DFT results

We ran MACE-MPA-0 (machine-learned potential) on ReCoP (space group Pnma) and found that its volume is 12 Å³ per atom.

When the (010) surface of VWSi4 (space group Cmmm) (3.9 Å film) is calculated with DFT (r2SCAN), the surface energy is 2.4 J/m².

When Sr3Mg5AlSb6 (space group C2/m) (close pair) is calculated with hybrid DFT (HSE06) (remark: doubtful), the net spin moment of the cell is 0.000 μB.

When the (100) surface of CrB-type SrSi (space group Cmcm) (9.6 Å film) is calculated with PBE+D3, the density of states within about 0.2 eV of the Fermi level is 0.626 states/eV per atom.

When Ni (space group Fm-3m) is calculated with DFT (PBEsol), the volume is 10 Å³ per atom. Measurements on it find a volume of 10.94 Å³/atom (293 K, diffraction).

When ordered TaAs1.5P0.5 (space group Cm) is calculated with DFT (PBEsol), the lattice constant a is 9.204 Å, the lattice constant b is 3.332 Å, the lattice constant c is 7.697 Å, the density is 9.958 g/cm³, the mean distance to the nearest neighbour is 2.565 Å and the β of the conventional cell is 119.2 °.

We ran PW91 on the (0001) facet of alpha-quartz BeF2 (space group P3121) (12.2 Å film) and found that its electron affinity is 2.5 eV.

We ran DFT (LDA) on Li3CrO4 (space group Pmn21) and found that its largest spin moment on one atom is 0.728 μB.

When a Sb-on-Si substitution (Sb_Si) in Sc4Ir7Si6 (space group Im-3m) (1 in 12) is calculated with DFT (PBE), the density of states within about 0.4 eV of the Fermi level is 0.380 states/eV per atom.

We ran DFT (PBEsol) on a P-on-C substitution (P_C) in Zr2CS MAX phase (1 in 8) and found that its substitution energy is 0.2 eV.

We ran DFT (PBE) on the (110) facet of YSc4N5 (space group C2/m) (9.1 Å film) and found that its ionization potential is 3.4 eV.

When an Ag-on-Mg substitution (Ag_Mg) in MgIn2S4 (space group I41/amd) (1 in 4) is calculated with DFT (PBEsol), the lattice constant a is 7.581 Å, the lattice constant c is 10.82 Å, the mean distance from the doped site to its 4 nearest neighbours is 2.467 Å and the change in volume per atom is -0.171 %.